DFT results

Crystal  Space group  experimental value  Method  Volume per atom [A^3/atom]
AgMnSbCl6  P-31c  -  r2SCAN+U+rVV10  24.8
LiSrAuS2  P2/c, #13  -  r2SCAN  22.8
K3IBr6  P2_1/c, #14  -  r2SCAN+rVV10  36.2
La3MgCu3  Cmcm, #63  -  r2SCAN  24.2
SrPdAg4  P-6m2, #187  -  r2SCAN  20.8
Sc3Zr2Ag3  Immm, #71  -  r2SCAN  20.9
WMnPt2  P4/mmm, #123  -  r2SCAN  15.0
Ni3B  Cmcm, #63  Ni3B (Pnma): volume 9.48 Å³/atom (293 K, diffraction)  r2SCAN  9.1
DyEr2In3Te6  C2/m, #12  -  r2SCAN+rVV10  32.8
AgZnF3  R-3, #148  AgZnF3 (Pm-3m): volume 11.77 Å³/atom (diffraction)  r2SCAN  13.8
Rb2MnSiS4  Fddd, #70  -  r2SCAN+rVV10  27.5
SrNb(PO4)2  C2/m  -  r2SCAN  13.7
Mn5S8  C2/m, #12  -  r2SCAN  18.3
Cs2Na2ThSe4  C2/m  -  r2SCAN+rVV10  32.6
TlCaErBr6  P-31c, #163  -  r2SCAN+rVV10  35.3
MnTi2S4  C2/m, #12  -  r2SCAN  17.8
K2InCrBr6  P2_1/c, #14  -  r2SCAN+U+rVV10  31.1
LaMg2H7  P41212  -  r2SCAN  9.6
Sc5Hf  C2/m  -  r2SCAN  24.5
Y2Mg17Ru4  I-42m, #121  -  r2SCAN  21.4
AgCuIn2Sn2S8  Imm2, #44  -  r2SCAN  21.7
ThCoBN  P4/nmm, #129  -  r2SCAN  12.4
NaLaIn2Br6  R3, #146  -  r2SCAN+rVV10  35.2
Dy8CoGa3  P6_3mc, #186  -  r2SCAN  24.7
Tl2CaCeS4  P2/m  -  r2SCAN+rVV10  26.4
Tl2HfSnTe4  P2/m, #10  -  r2SCAN+rVV10  32.5
LiCmTiO4  P4/nmm, #129  -  r2SCAN  11.9
Ti3CrRh2  Cmmm  -  r2SCAN  14.3
Zr3GeC2  P6_3/mmc, #194  -  r2SCAN  15.4
TaRhIrZn  I-4m2, #119  -  r2SCAN  14.7
La5Ga2Te2  Cmce  -  r2SCAN+rVV10  31.2
WNiPt2  Pmmm  -  r2SCAN  14.1